C18H16N2S4 (space group P-1) by r2SCAN+D3(BJ) => electron effective mass 1.04 m_0
thallium nitrite (space group P3_121), under biaxial strain of -2.4% in the (0001) plane by SG4 => electron effective mass 0.94 m_0
CoZrLiSi (space group F-43m), with the lattice vectors of LiZrIrSi by HSEsol => electron effective mass 1.12 m_0
HgNiC6N6 (space group Fm-3m) by hybrid DFT (HSE06) => electron effective mass 1.48 m_0
TiSc2O5 (space group Cmcm), under biaxial strain of +1.6% in the (001) plane by DFT (r2SCAN) (remark: doubtful) => electron effective mass 3.94 m_0
RhTeBr (space group P3m1) by r2SCAN+rVV10 => electron effective mass 0.87 m_0
Al4AsSb3 (space group I-42m) by hybrid DFT (HSE06) => electron effective mass 0.23 m_0
ZrSSe (space group P6_3mc), with the lattice vectors of SnSSe by r2SCAN+rVV10 => electron effective mass 0.71 m_0
Ti3Al4O12 (space group R-3) by LAK (remark: doubtful) => electron effective mass 2.32 m_0
Ca3Al3Ge2NbO14 (space group P321), with the lattice vectors of Ca3Al3Si2NbO14 by DFT-PBEsol (remark: doubtful) => electron effective mass 2.07 m_0
N (space group C2/c), at 4 GPa by BEEF-vdW => electron effective mass 1.74 m_0
carbon tetrafluoride (space group Cmc2_1), pressure: 3 GPa by mTASK => electron effective mass 0.86 m_0
InAlAg2O4 (space group P2/m) by optB86b-vdW => electron effective mass 0.37 m_0
GaInSeTe (space group P-6m2) by LAK => electron effective mass 0.12 m_0
barium hexafluoronickelate(IV) (space group R-3m), under biaxial strain of +4.5% in the (0001) plane by hybrid DFT (HSE06) (remark: doubtful) => electron effective mass 2.26 m_0
C3H3N7S3 (space group P-1), pressure: 1.5 GPa by r2SCAN+rVV10 (remark: doubtful) => electron effective mass 1.05 m_0
VAg2PO6 (space group C2/m) by DFT (r2SCAN) (remark: doubtful) => electron effective mass 3.87 m_0
GaAl4NP4 (space group Imm2) by DFT (r2SCAN) => electron effective mass 0.24 m_0
PbB2Se4 (space group I422) by WC => electron effective mass 0.30 m_0
CsYS2 (space group R-3m) by AK13 => electron effective mass 0.79 m_0
CsAsH (space group C2/m) by SCAN => electron effective mass 0.46 m_0
CdHgS2 (space group P21/m) by rev-vdW-DF2 => electron effective mass 0.17 m_0
HgKPS4 (space group I-4) by hybrid DFT (HSE06) => electron effective mass 0.71 m_0
CaIrO3-type gallium(III) oxide by DFT-PBEsol => electron effective mass 0.18 m_0; vs observed: Ga2O3 (beta, monoclinic, C2/m): electron mass 0.28 m_e
K3TeO3F3 (space group R3), under biaxial strain of +3% in the (0001) plane by hybrid DFT (HSE06) => electron effective mass 0.68 m_0
K2BaSnI6 (space group R3), at 4 GPa by DFT (r2SCAN) (remark: doubtful) => electron effective mass 2.67 m_0
MgSbSe2I (space group C2/m) by PBEsol+D3 => electron effective mass 0.29 m_0
Ti2HgBr4 (space group C2/m) by rSCAN (remark: doubtful: the gap is so narrow that the bands may be inverted) => electron effective mass 1.46 m_0
Lu3NbO7 (space group Cmcm), on the lattice of La3NbO7 by DFT-PBEsol (remark: doubtful) => electron effective mass 1.03 m_0
C28H22O2S4 (space group P2_1/c), pressure: 2 GPa by r2SCAN+D3(BJ) => electron effective mass 1.85 m_0
C30H36Br2N2S4 (space group P-1) by DFT (LDA) => electron effective mass 1.89 m_0
Ga2InTe3 (space group C2/m) by r2SCAN+D3(BJ) => electron effective mass 0.26 m_0